NiPt (space group Amm2), -0.5% uniaxial strain along [001] / MS2 / total magnetic moment per atom 0.7 μ_B/atom; vs experiment: unstrained Ni0.5Pt0.5 (alloy, Fm-3m): saturation moment per atom = 0.22 μB (average moment per atom)